DFT results

monoclinic Sn2OH2 (C2/m), +0.75% biaxial strain parallel to (010) by rev-vdW-DF2 => lattice constant a 9.118 Å, lattice constant b 7.687 Å, lattice constant c 4.915 Å, density 4.943 g/cm³, mean distance to the nearest neighbour 2.003 Å, shortest distance from Sn to its first shell of neighbours 1.921 Å
tetragonal Au2BrCl (I41md) by HSE06@PBE => theoretical smallest direct gap 2.195 eV
orthorhombic InGa2Sb3 (C222) by PBEsol => shear modulus (Hill average) 25.62 GPa, Young's modulus (Hill average) 65.22 GPa, Poisson's ratio (Hill average) 0.273, Vickers hardness (empirical estimate) 3.869 GPa, longitudinal speed of sound in a polycrystal 3.820 km/s, transverse speed of sound in a polycrystal 2.135 km/s
monoclinic AlWMo2 (P2/m), -0.8% biaxial strain parallel to (100) by SCAN => density of states within about 0.2 eV of the Fermi level 0.637 states/eV per atom, mean Fermi velocity 4.408 10⁵ m/s
rhombohedral In3GaO6 (R3), -2% biaxial strain parallel to (0001) by PBEsol (remark: doubtful) => energy relative to the unstrained cell 10.88 meV/atom
Ca2AsCl (P3m1), +1.5% biaxial strain in the (0001) plane by PBE+D3 => volume 30.4 Å³/atom
orthorhombic SnGeO2 (Cmc21), under 4 GPa by rev-vdW-DF2 => lattice constant a 4.581 Å, lattice constant b 4.804 Å, lattice constant c 10.83 Å, density 6.225 g/cm³, mean distance to the nearest neighbour 1.989 Å, shortest distance from Sn to its first shell of neighbours 2.164 Å
orthorhombic HfTiSi4 (Amm2), uniaxial strain ε = -1% along [100] by MACE-MPA-0 (machine-learned potential) => energy relative to the unstrained cell 1.278 meV/atom, uniaxial stress, positive in tension -2.685 GPa
rock-salt scandium phosphide (Fm-3m) by r²SCAN => volume 18.9 Å³/atom [experiment: volume = 18.74 Å³/atom (diffraction)]
monoclinic CoPd2NiGe4 (Pm), under 3 GPa by r²SCAN => theoretical band gap 0.00 eV
rock-salt silver chloride, uniaxial strain ε = +1.5% along [001] by PET-MAD-S 1.6 (machine-learned potential) => volume 21.6 Å³/atom [experiment: unstrained AgCl (Fm-3m): volume = 21.33 Å³/atom (diffraction)]
trigonal VSnPtSe6 (P3m1), -1% biaxial strain parallel to (0001) by rev-vdW-DF2 => lattice constant a 3.683 Å, lattice constant c 17.12 Å, density 6.924 g/cm³, mean distance to the nearest neighbour 2.588 Å, shortest distance from Pt to its first shell of neighbours 2.512 Å, longest distance from Pt to its first shell of neighbours 2.522 Å